## beta-quartz-type beryllium fluoride
r²SCAN results
remark: doubtful
⟨dNN⟩: 1.545 Å
length of lattice vector a: 4.864 Å
experiment: a = 4.9, c = 5.38 Å (diffraction)